DFT results

| compound | symmetry | system | method | result | measured |
|---|---|---|---|---|---|
| ordered W₀.₆Mo₀.₄S₁.₂Se₀.₈ | Cm | two-dimensional structure, 2 monolayers | HISS | calculated direct gap E_g,dir 2.127 eV; harmonic average of the effective mass of holes over crystal directions 0.960 mₑ | - |
| (112̄0)-oriented CuInS₂ surface | R3m | d_slab = 9.7 Å | TASK | calculated direct gap E_g,dir 0.634 eV | bulk CuInS2 (chalcopyrite, I-42d): band gap 1.53 eV (single crystal, 300 K, spectroscopic ellipsometry) |
| (010)-oriented PbCd₃Se₂Te₂ surface | Amm2 | d_slab = 10.1 Å | HSE06 | calculated direct gap E_g,dir 2.354 eV | - |
| (001)-oriented TiSe₂ surface | Fd3̄m | d_slab = 5.0 Å | HSE06 | calculated direct gap E_g,dir 1.533 eV | TiSe2 (P-3c1): band gap 0.11 eV (film, 2 layers, 10 K, ARPES) |
| (100)-oriented Sr₂ScO₃Cl surface | P4/nmm | d_slab = 10.2 Å | HSE06 | calculated direct gap E_g,dir 4.232 eV | - |
| Rb₂MgFeH₆ | P3̄m1 | - | LAK | calculated direct gap E_g,dir 2.266 eV | - |
| YMoN3 | Ama2 | - | HSEsol | calculated direct gap E_g,dir 2.310 eV | - |
| (101̄0)-oriented InSbSe₂ surface | R3̄m | d_slab = 7.2 Å | HSE06 | calculated direct gap E_g,dir 0.833 eV | - |
| (111)-oriented vacancy-ordered double perovskite Rb₂HfCl₆ surface | Fm3̄m | d_slab = 11.7 Å | HSE06 | calculated direct gap E_g,dir 5.653 eV | - |
| (110)-oriented Cs₅AuBr₄ surface | I4/mmm | d_slab = 14.4 Å | HSE06 | calculated direct gap E_g,dir 3.518 eV | - |
| RbLaSe2 | R-3m | (11-20) surface, 4.4 Å film | r2SCAN | calculated direct gap E_g,dir 3.142 eV | - |
| RbInPo | Cmcm | (001) surface, 5.5 Å film | HSE06 | calculated direct gap E_g,dir 1.589 eV | - |